{"compound": "TiWRuCu", "space_group": "P4mm", "system": "on the lattice of TiWAgCu", "method": "DFT (LDA)", "computed band gap [eV]": 0.00}
{"compound": "ReMnS4", "space_group": "P2/m, no. 10", "method": "DFT-PBEsol", "net moment [μB/atom]": 0.14}
{"compound": "Ge3Si7", "space_group": "Cm", "system": "+1.2% uniaxial strain along [100]", "method": "DFT-PBE", "lattice constant a [Å]": 20.65, "lattice constant b [Å]": 3.928, "lattice constant c [Å]": 5.535, "density [g/cm³]": 3.188, "mean distance to the nearest neighbour [Å]": 2.395, "shortest distance from Si to its first shell of neighbours [Å]": 2.376}
{"compound": "Pt2SnZrS8", "space_group": "C2/m, no. 12", "method": "GFN1-xTB (tight binding)", "mean electron mass [m_e]": 0.52}
{"compound": "ordered AlP0.2As0.8", "space_group": "Cm, no. 8", "system": "using the Ga5PAs4 cell parameters", "method": "DFT-PBE", "computed smallest direct gap [eV]": 2.081}
{"compound": "TiTa2NbN4", "space_group": "P2/m", "system": "at 3 GPa", "method": "DFT-PBE", "volume [Å³/atom]": 10.4}
{"compound": "HfW2S3Se3", "system": "sheet, +1% biaxial strain in its plane", "method": "DFT (LDA)", "remark": "doubtful", "ionization energy [eV]": 5.84}
{"compound": "wurtzite zinc oxide", "space_group": "P6_3mc, no. 186", "experiment": "band gap 3.37 eV (300 K)", "method": "GW (G0W0@PBE)", "computed smallest direct gap [eV]": 1.761}
{"compound": "AlYSc2O6", "space_group": "R3, no. 146", "method": "DFT-PBEsol", "remark": "doubtful", "hole mass (harmonic mean over directions) [m_e]": 1.870}
{"compound": "CrNbP", "space_group": "Pnma, no. 62", "method": "DFT-PBE", "net moment [μB/atom]": 0.48}
{"compound": "Sc4InN5", "space_group": "C2/m", "system": "+1.6% biaxial strain in the (001) plane", "method": "DFT-PBE", "longest distance from N to its first shell of neighbours [Å]": 2.380, "strain normal to the (001) plane [%]": -0.958}
{"compound": "orthorhombic strontium stannate", "space_group": "Pnma, no. 62", "system": "ε_[010] = -1%, uniaxial", "method": "rigid-ion Morse (force field)", "energy relative to the unstrained cell [meV/atom]": 0.882, "uniaxial stress, positive in tension [GPa]": -2.131}
{"compound": "1T-tin diselenide", "experiment": "electron mass 2.9 m_e (trigonal, density-of-states)", "method": "DFT (LDA)", "mean electron mass [m_e]": 0.29}
{"compound": "In2AlBN4", "space_group": "Cm", "method": "HSE06@PBE", "computed band gap [eV]": 1.72}
{"compound": "RuPbO3Se", "space_group": "Amm2, no. 38", "method": "DFT-PBE", "net moment [μB/atom]": 0.21}
{"compound": "MnPbCl6", "space_group": "Pmma, no. 51", "method": "optB88-vdW", "energy of formation [eV/atom]": -1.02}
{"compound": "AsFeO2S", "space_group": "Pmm2, no. 25", "method": "rev-vdW-DF2", "net moment [μB/atom]": 0.57}
{"compound": "Ag", "space_group": "C2/m", "experiment": "Ag (Fm-3m): volume 17.06 Å³/atom (diffraction)", "method": "EAM (force field)", "volume [Å³/atom]": 17.1}
{"compound": "NbTiN2", "space_group": "P4/mmm, no. 123", "method": "DFT-r2SCAN", "density [g/cm³]": 6.883, "mean distance to the nearest neighbour [Å]": 2.162, "lattice constant a [Å]": 3.069, "lattice constant c [Å]": 4.324, "shortest distance from Nb to another atom [Å]": 2.162}
{"compound": "Au3CuSn4", "space_group": "P2/m", "system": "-1.5% uniaxial strain along [001]", "method": "DFT-PBEsol", "density of states within about 0.2 eV of the Fermi level [states/eV per atom]": 0.332, "energy relative to the unstrained cell [meV/atom]": 0.640, "uniaxial stress, positive in tension [GPa]": -0.669}
{"compound": "V2In4O7", "space_group": "P-3m1, no. 164", "method": "PBE+U", "volume [Å³/atom]": 18.5}
{"compound": "Zr2ScNaO6", "space_group": "Fm-3m, no. 225", "method": "DFT-PBE", "density [g/cm³]": 4.146, "mean distance to the nearest neighbour [Å]": 2.225, "lattice constant a [Å]": 8.218, "mean distance from the Sc site to its 12 nearest neighbours [Å]": 2.905}
{"compound": "ZrGe5N8", "space_group": "R-3m, no. 166", "method": "DFT-PBE", "volume [Å³/atom]": 11.3}
{"compound": "demicheleite-(Br) (bismuth sulfobromide)", "system": "-1.5% biaxial strain parallel to (100)", "experiment": "BiSBr (Pnma): smallest direct gap 2.03 eV (film, photothermal deflection spectroscopy)", "method": "HSE06@PBE", "computed smallest direct gap [eV]": 2.815}
{"compound": "CdAuGe8", "space_group": "Cmmm, no. 65", "method": "PET-OMat-S (machine-learned potential)", "energy of formation [eV/atom]": 0.16}
{"compound": "CdZn2Mg3Se6", "space_group": "P31m, no. 157", "method": "MACE-MPA-0 (machine-learned potential)", "energy of formation [eV/atom]": -0.97}
{"compound": "zinc metasilicate", "space_group": "Ibam, no. 72", "system": "ε_[010] = +0.5%, uniaxial", "method": "DFT-PBEsol", "hole mass (harmonic mean over directions) [m_e]": 1.587, "energy relative to the unstrained cell [meV/atom]": 0.027, "uniaxial stress, positive in tension [GPa]": 0.195}
{"compound": "Cu2AgZn", "space_group": "Fm-3m", "method": "DFT-r2SCAN", "remark": "without LO-TO splitting", "top optical phonon [cm-1]": 200}
{"compound": "LiCs2SbI6", "space_group": "P4/mmm, no. 123", "method": "PET-OMat-S (machine-learned potential)", "shear modulus (Hill average) [GPa]": 5.43, "Young's modulus (Hill average) [GPa]": 14.07, "elastic constant C11 [GPa]": 33.93, "elastic constant C12 [GPa]": 6.20, "elastic constant C13 [GPa]": 5.20, "elastic constant C33 [GPa]": 13.12}
{"compound": "NbAlAs2Cl2", "space_group": "P2/m, no. 10", "system": "P = 8 GPa", "method": "LDA (VWN)", "density of states within about 0.2 eV of the Fermi level [states/eV per atom]": 0.460}
{"compound": "TlNaCl2", "space_group": "R-3m", "system": "on the lattice of KNaCl2", "method": "DFT-PBE", "mean distance to the nearest neighbour [Å]": 2.944, "mean distance from the Tl site to its 6 nearest neighbours [Å]": 3.180}
{"compound": "silver iodide", "space_group": "Fm-3m, no. 225", "system": "+0.8% biaxial strain parallel to (001)", "experiment": "unstrained AgI (P6mm): volume 34.45 Å³/atom (diffraction)", "method": "GFN1-xTB (tight binding)", "volume [Å³/atom]": 29.2}